Formula & Symmetry & Theory & Volume [A^3/atom] & experimental value \\
\hline
Si & No. 11 & PET-OMAD-S (machine-learned potential) & 20.6 & Si (Fd-3m): volume = 20.02 Å³/atom (diffraction) \\
Ag$_2$Cl$_4$CuLi & No. 121 & SOGGA & 21.9 & - \\
HgS$_2$Zn & No. 26 & MACE-MPA-0 (machine-learned potential) & 23.3 & - \\
C40 Si$_2$Ta & - & GGA-PBEsol & 14.3 & volume = 14.47 Å³/atom (diffraction) \\
AlGaP$_2$ & No. 166 & GGA-PBEsol & 20.6 & - \\
Pt4Au & I4/m & PET-OMAD-S (machine-learned potential) & 15.4 & - \\
PbCd3Se4 & Cm & PET-MAD-S 1.6 (machine-learned potential) & 29.4 & - \\
Ir$_3$RhY$_2$ & No. 166 & SOGGA11 & 18.0 & - \\
NiPt$_2$Zr$_5$ & No. 115 & EAM (force field) & 19.9 & - \\
Pt$_2$SSe$_5$V & No. 8 & rVV10 & 21.5 & - \\
Ge$_2$ScY & No. 26 & r2SCAN+D3(BJ)-ATM & 20.7 & - \\
orthorhombic perovskite NdO$_3$Sc & - & PET-OMat-S (machine-learned potential) & 13.2 & volume = 12.91 Å³/atom (diffraction) \\
Sb$_2$SeTe$_2$ & No. 11 & PET-MAD-S 1.6+D3(BJ) (machine-learned potential) & 30.9 & Sb2SeTe2 (R-3m): volume = 30.32 Å³/atom (302 K, diffraction) \\
ordered YAgSe₀.₅S₀.₅Te & Cm, #8 & r²SCAN & 26.5 & - \\
AgBiSr & No. 186 & GGA-PBEsol & 28.1 & AgBiSr (P63/mmc): volume = 29.10 Å³/atom (diffraction) \\
AgFPoRa & No. 129 & HSE & 27.8 & - \\
CuNi$_4$ & No. 139 & r²SCAN & 10.7 & - \\
PS$_4$Sb & No. 20 & r²SCAN & 26.5 & PS4Sb (P-1): volume = 25.58 Å³/atom (293 K, diffraction) \\
As$_3$Ba$_2$Ta & No. 63 & GGA-PBEsol & 27.5 & - \\
Ba4NiPt7P12 & P-1 & PET-OMat-S (machine-learned potential) & 22.8 & - \\
Cu$_5$P$_2$ & No. 72 & r2SCAN+D3(BJ)-ATM & 12.2 & - \\
Ti3Rh6SnGe2 & Immm & PET-OMAD-S (machine-learned potential) & 14.3 & - \\
Ge$_2$Sc & No. 63 & GGA-PBEsol & 17.8 & - \\
Ga$_2$In$_4$Se$_3$Te$_3$ & No. 8 & r2SCAN+D3(BJ) & 30.9 & - \\
LaNiAgSi2 & P4/nmm & PET-OMat-S (machine-learned potential) & 17.9 & - \\
InMg$_2$Pd & No. 123 & DFT-LDA & 17.5 & - \\
AuEuGeZn$_2$ & No. 42 & GGA-PBEsol & 19.2 & - \\
AuBaNiSn$_2$ & No. 129 & r²SCAN & 23.9 & - \\
Ag$_3$Al$_4$CuO$_8$ & No. 166 & r2SCAN+D4 & 10.6 & - \\
CeCuOS & No. 129 & r²SCAN & 16.3 & volume = 16.06 Å³/atom (diffraction) \\
CuSn$_2$ & No. 62 & PET-OMAD-S (machine-learned potential) & 20.8 & - \\
Br$_3$LiSn & No. 36 & rev-vdW-DF2 & 31.6 & - \\